Calculated properties

Calculations on CoP in Pnma with r2SCAN yield a mean atomic volume of 11 Å^3/atom. Experiment gives it a volume of 11.66 Å³/atom (diffraction).
With r2SCAN, we obtain for Rb4NaGeO3(NH)(NH2) in P-1 a magnetization M of 0.0 μB/atom.
With r2SCAN, we obtain for MgFe5As6 in P21/m a formation energy of -0.1 eV atom⁻¹.
Calculations on ZnGaAlAs2Se in P3m1 (light: 638, lifetime: 1, gap: HSE06, bands: semilocal) with a photovoltaic cell's simulation (drift-diffusion, with HSE06's gap and AMSET on r²SCAN's bands) yield a laser power converter efficiency at a wavelength of 638 nm of 55.5 %, a Voc (638 nm laser) of 1.33 V, a Jsc/Pin (638 nm laser) of 495 mA/W and a fill factor under 638 nm laser illumination of 85 %.
With r²SCAN+rVV10, we obtain for WZn3As4 in P1 a calculated band-gap energy of 0.0 eV.
With r2SCAN, we obtain for BiNbO4 in C222_1 a mean atomic volume of 18 Å^3/atom. Experimentally, BiNbO4 (P-1) has a volume of 13.55 Å³/atom (diffraction).
Calculations on BaNiC in P4_322 with r2SCAN yield a mean atomic volume of 23 Å^3/atom.
Calculations on Ag3InGeO5 in P21/m with r2SCAN yield a mean atomic volume of 13 Å^3/atom.
Calculations on Nb3Te5 in C2/m with r²SCAN+rVV10 yield a formation energy of -0.5 eV atom⁻¹.
With r²SCAN+rVV10, we obtain for Pd5Te4 in C2/m a ρ of 8.81 g/cm³, a decomposition energy ΔEd (compound minus competing phases) of 134 meV per atom, a cohesive energy of 3.83 eV atom⁻¹ and a DOS(EF) of 0.45 per eV per atom.
With r2SCAN, we obtain for a (310)-oriented BaFe2S4 surface in I422 (remark: may be polar) a specific surface energy of 0.5 J/m2.
With r2SCAN, we obtain for ZrFe2Co2Al8 in P4/nmm a largest atomic magnetic moment of 2.16 μ_B, a magnetic polarization J of 0.00 T, an absolute DOS spin polarization at EF of 0.00 % and a magnetic energy difference ΔE = E_other − EFM (lowest-energy other order) of -7 meV per magnetic atom.
With r2SCAN, we obtain for MgB50C2 in P-4 a decomposition energy ΔEd (compound minus competing phases) of 10 meV per atom.
With r2SCAN, we obtain for Y2MoN3 in C2/m a mean atomic volume of 13 Å^3/atom.
Calculations on Ba4TiIr2O12 in R-3m with r2SCAN yield a bulk elastic modulus of 119 GPa.
Calculations on the (110) surface of BaI2 in Fm-3m with r2SCAN yield a specific surface energy of 0.2 J/m2.
With r2SCAN, we obtain for a (311)-oriented Fe3Zn surface in Fm-3m a specific surface energy of 2.1 J/m2.
Calculations on ZrO2 in C2/m with HSE06 yield a calculated smallest direct gap of 6.20 eV and a calculated band gap including spin-orbit coupling of 6.13 eV. As measured, ZrO2 (monoclinic, P21/c) has a smallest direct gap of 5.3 eV (electron energy loss spectroscopy). As measured, ZrO2 (phase not stated) has a band gap of 5.8 eV (indirect).
With r2SCAN, we obtain for Fe2Rh3Al5 in P4/mmm a ρ of 7.16 g/cm³, a decomposition energy ΔEd (compound minus competing phases) of 28 meV per atom, a cohesive energy of 5.13 eV atom⁻¹ and a DOS(EF) of 0.43 per eV per atom.
With r2SCAN, we obtain for ordered W4.75Mo0.25Si in Pmmm a magnetization M of 0.0 μB/atom.
With r2SCAN, we obtain for a (001)-oriented ordered Rb0.25K0.5Li0.25Ge0.75Si0.25 surface in P2_12_12_1 a specific surface energy of 0.3 J/m2.
Calculations on Cu5MoO4 in P-1 with r2SCAN yield a formation energy of -1.0 eV atom⁻¹.
With r²SCAN+rVV10, we obtain for Hg2Te in P3m1 a formation energy of -0.1 eV atom⁻¹.
With r²SCAN+rVV10, we obtain for Ge3As2Se3 in P21 a mean atomic volume of 25 Å^3/atom.
Calculations on ordered AgHg0.5Zn0.5Cl2 in I-42m with DD-r²SCANH with spin-orbit coupling yield a calculated band-gap energy of 3.5 eV.
With r²SCAN+U+rVV10, we obtain for VSiF7 in P-1 a formation energy of -3.3 eV atom⁻¹.
Calculations on AuGaSiF6 in P-1 with r2SCAN yield a calculated smallest direct gap of 2.72 eV.
With r2SCAN, we obtain for InOsO4 in Pnc2 an elastic shear modulus of 81 GPa and an E of 214 GPa.
Calculations on BaSnSb2S6 in C2/c with r2SCAN yield a formation energy of -0.8 eV atom⁻¹.
Calculations on TaRh3Ge3 in Cmcm with r2SCAN yield a ρ of 11.17 g/cm³, a decomposition energy ΔEd (compound minus competing phases) of 214 meV per atom, a cohesive energy of 5.50 eV atom⁻¹ and a DOS(EF) of 0.58 per eV per atom.
Calculations on VPO5 in P63/m with r2SCAN yield a formation energy of -2.1 eV atom⁻¹. In the lab, VPO5 (phase not stated) shows a formation enthalpy of -1658.5 kJ/mol, or -2.4556 eV/atom (298 K).
With r²SCAN+U, we obtain for Sr4Ni2O7 in Cmce a ρ of 5.37 g/cm³ and a decomposition energy ΔEd (compound minus competing phases) of 17 meV per atom.